Simulation summary

[r2SCAN meta-GGA] Be4HgTeSe3 (Cm): volume = 20.2 Å³ per atom
[Boltzmann equation in r²SCAN] dysprosium tantalum oxide DyTa7O19 (P-6c2): share of the lattice thermal conductivity that is tunnelling between modes at 300 K by the Boltzmann equation in r2SCAN = 31.97 %, mean width of the phonons, as a share of their frequency, at 300 K by the Boltzmann equation in r2SCAN = 4.43 %, mean lattice thermal conductivity in r2SCAN at 300 K = 2.3 W/(m K)
[r2SCAN meta-GGA] cesium rubidium tantalum oxide Cs2RbTaO4 (R-3), (14-50) surface plane: surface energy = 0.22 J/m²
[Slack's formula on r²SCAN's elastic constants] BaCaLa2O2F6 (P4mm): lattice thermal conductivity at 300 K by Slack's formula = 3.6 W/(m K)
[r2SCAN meta-GGA] half-Heusler PtTiGe: density = 9.97 g/cm³, energy above competing phases = -235 meV/atom, cohesive energy = 5.71 eV/atom
[r2SCAN meta-GGA] Co3Ni (P63/mmc): magnetic moment = 1.51 μB per atom
[r²SCAN+U] Mn2GeO6 (P42/mnm): formation energy = -1.86 eV per atom
[HSE06 hybrid DFT] mercury cadmium zinc antimonide HgCd2ZnSb4 (I212121): calculated least direct gap = 1.44 eV, density = 5.01 g/cm³, energy above competing phases = 85 meV/atom
[r²SCAN+rVV10] sodium titanium chloride Na2TiCl6 (P-3m1): magnetic moment = 0.00 μB per atom
[r²SCAN+rVV10] BiGeTe3(110) slab (Cmc21): surface energy = 0.43 J/m²
[r²SCAN+rVV10] w-BAs: density = 5.24 g/cm³, energy above competing phases = 18 meV/atom, cohesive energy = 4.79 eV/atom; vs experimental value: BAs (F-43m): density 5.22 g/cm³
[Ziman's formula (on r²SCAN's electron-phonon coupling, with PBEsol's spin-orbit correction)] intermetallic TaNbWMo (F-43m), spin-orbit: if heavy: rise of the phonon-limited resistivity with temperature at 300 K in r2SCAN, with any correction for spin-orbit coupling = 0.370 % per K
[Boltzmann equation in the hybrid HSE06] tin tungsten molybdenum oxide SnWMo2O8 (C2/m): share of the lattice thermal conductivity that is tunnelling between modes at 300 K by the Boltzmann equation in HSE06 = 1.24 %, ratio of the best direction's lattice thermal conductivity to the worst's at 300 K by the Boltzmann equation in HSE06 = 1.71, lattice thermal conductivity in its worst direction at 300 K by the Boltzmann equation in HSE06 = 15.91 W/(m K), mean width of the phonons, as a share of their frequency, at 300 K by the Boltzmann equation in HSE06 = 0.58 %, mean lattice thermal conductivity in HSE06 at 300 K = 23.4 W/(m K)
[r2SCAN meta-GGA] Cu2NdBS4(10-14) slab (P3121) (remark: 4f levels left out): ionization energy = 5.23 eV
[phonons at Γ and the response to a field (r²SCAN+rVV10)] calcium lead telluride CaPb3Te4 (Pm-3m), temperature: 600, bands: hse06, carriers: holes, doping: 19: static permittivity, as AMSET was given it = 126.3, polar phonon's effective energy = 14 meV
[r2SCAN meta-GGA] potassium tantalum oxide KTaO2 (R3m): shear modulus = 97 GPa, Young's modulus = 243 GPa
[r2SCAN meta-GGA] Nb3Ta2Cs5O10F10 (Cm): shear modulus = 24 GPa, Young's modulus = 63 GPa
[r2SCAN meta-GGA] Cs2PbSi (I-4c2): formation energy = -0.26 eV per atom
[r²SCAN+U] YbTc2 (P63/mmc): energy of the trivalent state above the divalent one = -0.61 eV per ion, shrinkage in volume from the divalent to the trivalent state = 1.3 %
[r2SCAN meta-GGA] intermetallic VCoGa2 (Pnma): magnetic moment = 0.00 μB per atom
[r2SCAN meta-GGA] AlNaK2GeS5 (P1): formation energy = -1.16 eV per atom
[r²SCAN, at 300 K with vibrations] BeTm2B3C2 (Pmc21): volume at 300 K with vibrations by r2SCAN = 10.79 Å³ per atom
[r2SCAN meta-GGA] intermetallic Sc3Ni2Os4 (C2/m): share of the positive part of the expansion at 300 K that modes with a negative Grüneisen parameter cancel, by r2SCAN = 0.00 %, mean linear thermal expansion at 300 K in the full quasi-harmonic approximation by r2SCAN = 7.6 10⁻⁶/K, mismatch between 8 × 10⁻⁶/K and the mean linear thermal expansion from 300 to 1000 K by r2SCAN = 0.2 10⁻⁶/K
[derived from AMSET without the carriers' screening of phonons (r²SCAN's bands fitted to HSE06's, with spin-orbit coupling), and from the phonons' Boltzmann equation (r²SCAN+U+rVV10)] Cd2Ni3O8 (C2/m), temperature: 300: peak figure of merit with holes at 600 K for the lattice scaled from 300 K = 0.060
[r2SCAN meta-GGA] niobium cobalt boride Nb2CoB2 (P4/mbm), (301) surface plane: work function = 4.31 eV
[r2SCAN meta-GGA] MgCo2O4 (P4122): free path beyond which half of the heat is carried at 300 K by the Boltzmann equation in r2SCAN = 154.1 nm, share of the heat-carrying phonons' scattering that is by four-phonon collisions at 300 K by the Boltzmann equation in r2SCAN = 3.3 %, ratio of the lattice thermal conductivity to the linear expansion at 300 K in r2SCAN = 5.20 MW/m
[DFT (PBEsol)] scandium nickel carbide ScNiC2 (Amm2): magnetic moment = 0.00 μB per atom
[r²SCANh] Li2Sn2TeSe2 (R-3m): formation energy = -0.76 eV per atom
[DFT (PBEsol)] SmNi2Si2 (I4/mmm), (103) surface, no spin: work function = 4.09 eV
[r²SCAN, from the optical spectrum] Pd2PtCd2In (Pmc21): plasma energy of the free electrons = 6.14 eV
[r²SCAN+rVV10] rubidium silver vanadium selenide Rb2AgVSe4 (Ibam): volume = 29.1 Å³ per atom; vs experimental value: Rb2AgVSe4 (Fddd): volume 30.71 Å³/atom (diffraction)
[r2SCAN meta-GGA] TaSc3C3O (R3m): magnetic moment = 0.00 μB per atom